Task: estimate the band alignment in G0W0 (on r²SCAN's bands) result for tetragonal Hg3CdS4 (001) (#121).
Answer: ionization energy (G0W0) 6.28 eV and G0W0 electron affinity of the most stable surface 5.65 eV

Q: What does band alignment in G0W0 (on r²SCAN's bands) give for hexagonal Ba3(BO3)As (11-28) (#194)?
A: The ionization energy (G0W0) is 3.88 eV and the EA (G0W0) is 0.96 eV.

Q: What does band alignment in G0W0 (on r²SCAN's bands) give for cubic GaP (110)?
A: The ionization energy (G0W0) is 6.16 eV, the EA (G0W0) is 3.75 eV, the G₀W₀ band-edge margin for HER at pH 7 is 0.27 eV, the G0W0 driving force for oxygen evolution at pH 7 is 0.90 eV and the min(HER margin, OER margin) at pH = 7 (G0W0, lowest-energy facet) is 0.27 eV.
When it is measured, the ionisation energy is 5.95 eV ((110) face) and the electron affinity is 3.74 eV ((110) face, photoemission ionisation energy less the band gap).

Task: estimate the band alignment in G0W0 (on r²SCAN's bands) result for InGaO3 II (10-10).
Answer: ionization energy (G0W0) 7.83 eV, EA (G0W0) 4.14 eV, G₀W₀ band-edge margin for HER at pH 7 -0.11 eV, G0W0 driving force for oxygen evolution at pH 7 2.58 eV and min(HER margin, OER margin) at pH = 7 (G0W0, lowest-energy facet) -0.11 eV

Q: What does band alignment in G0W0 (on r²SCAN's bands) give for tetragonal MgIn2Te4 (102) (#82) (atoms: as cut)?
A: The ionization energy (G0W0) is 6.06 eV and the EA (G0W0) is 3.71 eV.

Task: estimate the G₀W₀@r²SCAN, with the vacuum from r²SCAN result for the (10-11) surface of Li2CaO2 (P-3m1) (remark: about 0.3 eV less on a face of like energy).
Answer: ionization energy (G0W0) 5.87 eV and EA (G0W0) -1.85 eV

Task: estimate the band alignment in G0W0 (on r²SCAN's bands) result for the (110) surface of zinc-blende AlAs (F-43m).
Answer: ionization energy (G0W0) 6.36 eV and G0W0 electron affinity of the most stable surface 3.92 eV
Measurements on AlAs (F-43m) find an ionisation energy of 6 eV and an electron affinity of 3.5 eV (approximate value).

Q: What does band alignment in G0W0 (on r²SCAN's bands) give for hexagonal GeS2 (0001) (#186)?
A: The ionization energy (G0W0) is 7.24 eV and the G0W0 electron affinity of the most stable surface is 5.89 eV.

Q: What does band alignment in G0W0 (on r²SCAN's bands) give for monoclinic Ag2HgI2 (100) (#12) (remark: about 0.3 eV more on a face of like energy)?
A: The ionization energy (G0W0) is 6.22 eV and the G0W0 electron affinity of the most stable surface is 4.50 eV.

Task: estimate the band alignment in G0W0 (on r²SCAN's bands) result for rhombohedral NaInO2 (10-14) (#166).
Answer: ionization energy (G0W0) 6.78 eV and G0W0 electron affinity of the most stable surface 2.48 eV

Task: estimate the band alignment in G0W0 (on r²SCAN's bands) result for monoclinic LaC2BrO6 (22-1) (#15).
Answer: ionization energy (G0W0) 9.00 eV and G0W0 electron affinity of the most stable surface 2.71 eV

Task: estimate the band alignment in G0W0 (on r²SCAN's bands) result for cubic Zn4TeS3 (110) (#215) (against: ZnTe).
Answer: ionization energy (G0W0) 6.81 eV, EA (G0W0) 4.16 eV, electron injection barrier from ZnTe (G0W0) -0.62 eV, hole barrier height Φ_h from ZnTe (G0W0) 0.62 eV and lower of the electron and hole barriers from ZnTe (G0W0) -0.62 eV

Q: What does band alignment in G0W0 (on r²SCAN's bands) give for the (111) surface of CaEr2Te4 (P2/m) (remark: 4f levels left out)?
A: The ionization energy (G0W0) is 5.80 eV, the EA (G0W0) is 3.99 eV, the G₀W₀ band-edge margin for HER at pH 7 is 0.04 eV, the G0W0 driving force for oxygen evolution at pH 7 is 0.54 eV and the min(HER margin, OER margin) at pH = 7 (G0W0, lowest-energy facet) is 0.04 eV.

Task: estimate the band alignment in G0W0 (on r²SCAN's bands) result for the (11-24) surface of Sr3(BO3)As (P63/mmc).
Answer: ionization energy (G0W0) 4.48 eV and EA (G0W0) 1.03 eV

Q: What does band alignment in G0W0 (on r²SCAN's bands) give for orthorhombic TaSbO4 (110) (#60) (remark: the crystal distorts in a learned potential)?
A: The ionization energy (G0W0) is 6.84 eV and the G0W0 electron affinity of the most stable surface is 3.17 eV.

Task: estimate the band alignment in G0W0 (on r²SCAN's bands) result for trigonal Bi2Mg2Te5 (0001) (#164) (against: Si).
Answer: ionization energy (G0W0) 5.35 eV, EA (G0W0) 4.30 eV, CBO vs Si (G0W0, most stable face) 0.31 eV, G0W0 hole injection barrier from silicon at the most stable surface -0.58 eV and lower of the G0W0 electron and hole injection barriers from silicon -0.58 eV

Q: What does band alignment in G0W0 (on r²SCAN's bands) give for tetragonal PbSn4Te5 (110) (#139)?
A: The ionization energy (G0W0) is 4.44 eV and the G0W0 electron affinity of the most stable surface is 4.01 eV.

Q: What does band alignment in G0W0 (on r²SCAN's bands) give for triclinic Zn3AuGaS5 (03-1) (#1) (remark: a learned potential puts a cut that couldn't be used 0.08 J/m² lower)?
A: The ionization energy (G0W0) is 6.79 eV and the G0W0 electron affinity of the most stable surface is 4.15 eV.

Task: estimate the band alignment in G0W0 (on r²SCAN's bands) result for ZB InAs (110).
Answer: ionization energy (G0W0) 5.58 eV and G0W0 electron affinity of the most stable surface 5.23 eV
In experiments on it, the ionisation energy is 5.42 eV ((110) face) and the electron affinity is 4.9 eV (single crystal, (110) face, photoelectric threshold minus gap).

Task: estimate the band alignment in G0W0 (on r²SCAN's bands) result for monoclinic LaTaO4 (100) (#14).
Answer: ionization energy (G0W0) 7.31 eV and G0W0 electron affinity of the most stable surface 1.83 eV

Task: estimate the band alignment in G0W0 (on r²SCAN's bands) result for orthorhombic SnO (001) (#64).
Answer: ionization energy (G0W0) 5.93 eV and G0W0 electron affinity of the most stable surface 3.59 eV
Experimentally, SnO (P4/nmm) has an ionisation energy of 4.65 eV (film, p-type, measured in air, photoelectron spectroscopy in air) and an electron affinity of 3.8 eV (printed film about 4 nm thick, UPS).

Q: What does band alignment in G0W0 (on r²SCAN's bands) give for monoclinic Ga2Te3 (010) (#9)?
A: The ionization energy (G0W0) is 5.68 eV, the EA (G0W0) is 4.22 eV, the G₀W₀ band-edge margin for HER at pH 7 is -0.19 eV, the G0W0 driving force for oxygen evolution at pH 7 is 0.43 eV and the min(HER margin, OER margin) at pH = 7 (G0W0, lowest-energy facet) is -0.19 eV.

Q: What does band alignment in G0W0 (on r²SCAN's bands) give for rhombohedral KBS2 (10-11) (#167) (remark: about 1.0 eV less on a face of like energy)?
A: The ionization energy (G0W0) is 6.99 eV and the G0W0 electron affinity of the most stable surface is 2.11 eV.

Task: estimate the band alignment in G0W0 (on r²SCAN's bands) result for rhombohedral KLaTe2 (10-14) (#166) (atoms: as cut).
Answer: ionization energy (G0W0) 5.41 eV and EA (G0W0) 2.74 eV

Task: estimate the band alignment in G0W0 (on r²SCAN's bands) result for cubic Na3SbSe3 (100) (#198) (remark: about 0.6 eV more on a face of like energy).
Answer: ionization energy (G0W0) 5.82 eV, EA (G0W0) 2.53 eV and G0W0 driving force for oxygen evolution at pH 7 0.57 eV

Q: What does band alignment in G0W0 (on r²SCAN's bands) give for rhombohedral Sn2P2S6 (0001) (#148)?
A: The ionization energy (G0W0) is 6.56 eV and the G0W0 electron affinity of the most stable surface is 4.17 eV.

Q: What does band alignment in G0W0 (on r²SCAN's bands) give for tetragonal Ba3Hf2O7 (001) (#139)?
A: The ionization energy (G0W0) is 5.16 eV, the EA (G0W0) is -0.51 eV, the G0W0 hole injection barrier from CdTe at the lowest-energy surface is -1.13 eV, the lower of the electron and hole barriers from CdTe (G0W0) is -1.13 eV and the ΔE_c relative to CdTe (G0W0, most stable surface) is 5.00 eV.

Task: estimate the band alignment in G0W0 (on r²SCAN's bands) result for monoclinic Cd2ZnTe3 (010) (#9).
Answer: ionization energy (G0W0) 6.32 eV, EA (G0W0) 4.41 eV, G₀W₀ band-edge margin for HER at pH 7 -0.39 eV, G0W0 driving force for oxygen evolution at pH 7 1.06 eV and min(HER margin, OER margin) at pH = 7 (G0W0, lowest-energy facet) -0.39 eV

Task: estimate the band alignment in G0W0 (on r²SCAN's bands) result for tetragonal MgZn4Te5 (312) (#82) (against: ZnTe).
Answer: ionization energy (G0W0) 6.38 eV, EA (G0W0) 3.53 eV, electron injection barrier from ZnTe (G0W0) 0.01 eV, hole barrier height Φ_h from ZnTe (G0W0) 0.19 eV and lower of the electron and hole barriers from ZnTe (G0W0) 0.01 eV

Task: estimate the band alignment in G0W0 (on r²SCAN's bands) result for monoclinic Ga2Si2O7 (100) (#14).
Answer: ionization energy (G0W0) 10.87 eV and G0W0 electron affinity of the most stable surface 3.76 eV

Q: What does band alignment in G0W0 (on r²SCAN's bands) give for tetragonal Bi2O2Te (112) (#139)?
A: The ionization energy (G0W0) is 5.01 eV and the G0W0 electron affinity of the most stable surface is 4.51 eV.

Task: estimate the G₀W₀@r²SCAN, with the vacuum from r²SCAN result for orthorhombic La2ZnO4 (210) (#62).
Answer: ionization energy (G0W0) 6.47 eV and EA (G0W0) 1.68 eV